Computed values

Crystal & Space group & Case & Theory & Volume [Å³ per atom] & experimental value \\
\hline
XeF4 & I4/m & at 8 GPa & rVV10 & 12.8 & - \\
La2Ni4Sb2CN & C2/m & +1.5% uniaxial strain along [010] & r2SCAN & 16.7 & - \\
In3Ga3PSb5 & Pmm2 & -3.6% (001) biaxial strain & PET-MAD-S 1.6 (machine-learned potential) & 24.2 & - \\
NaPbTiBiO6 & F-43m & - & HSE06 & 12.8 & - \\
cobalt monogermanide & P6/mmm & - & LDA & 13.1 & - \\
TiSnO4 & I-4m2 & - & HSE06 & 12.5 & - \\
CsRbIn2Br4 & P1 & - & PBEsol & 39.0 & - \\
Sr2Sn & Pnma & - & PBEsol & 36.6 & volume 37.95 Å³/atom (diffraction) \\